crystal & symmetry & case & functional & cell volume per atom [Å3/atom] & measured \\
\hline
Cd3S3SeZn & R3m, no. 160 & - & DFT (PBE) & 25.4 & - \\
HfTiO4 & Pmmm & -0.75% uniaxial strain along [010] & DFT (PBE) & 11.7 & - \\
Fe2Ni4PdPt & Pmm2, no. 25 & - & PET-OMat-S (machine-learned potential) & 12.3 & - \\
AlInO3 & C2/m, no. 12 & - & SevenNet-0+D3(BJ) (machine-learned potential) & 11.1 & - \\
Ba2LiO4Sc & P4/mmm, no. 123 & (001) in-plane biaxial strain of +1% & rigid-ion Morse (force field) & 18.3 & - \\
As2Ga4InP3 & R3m, no. 160 & (10-10) in-plane biaxial strain of -1% & GFN1-xTB (tight binding) & 23.1 & - \\
Pb2SeTe & R-3m, no. 166 & (0001) in-plane biaxial strain of -1% & r2SCAN meta-GGA & 31.8 & - \\
B2 CoFe & Pm-3m, no. 221 & at 5 GPa & r2SCAN meta-GGA & 11.1 & CoFe (Pm-3m) at ambient pressure: volume 11.66 Å³/atom (diffraction) \\